{"compound": "6H-carborundum", "system": "under uniaxial strain of -1.5% in the [0001] direction", "experiment": "unstrained SiC (6-layer polytype, P63mc): volume = 10.36 Å³/atom (diffraction)", "method": "PBE+D3(BJ)", "average volume per atom [Å³/atom]": 10}
{"compound": "AsAlNP", "space_group": "No. 25", "method": "DFT-PBEsol", "average volume per atom [Å³/atom]": 15}
{"compound": "C15 Ni2Y", "experiment": "volume = 15.43 Å³/atom (diffraction)", "method": "MACE-MPA-0 (machine-learned potential)", "average volume per atom [Å³/atom]": 16}
{"compound": "GaCuAg", "space_group": "No. 156", "method": "optB88-vdW", "average volume per atom [Å³/atom]": 16}
{"compound": "α-ditantalum carbide", "space_group": "No. 164", "experiment": "volume = 13.77 Å³/atom (293 K, diffraction)", "method": "PET-OMat-S (machine-learned potential)", "average volume per atom [Å³/atom]": 14}
{"compound": "VHf2CN2", "space_group": "No. 156", "method": "PET-MAD-S 1.6 (machine-learned potential)", "average volume per atom [Å³/atom]": 11}
{"compound": "Nb4Al2CN", "space_group": "P-3m1", "method": "PET-MAD-S 1.6 (machine-learned potential)", "average volume per atom [Å³/atom]": 14}
{"compound": "AlTi2N MAX phase", "method": "DFT-PBEsol", "average volume per atom [Å³/atom]": 13}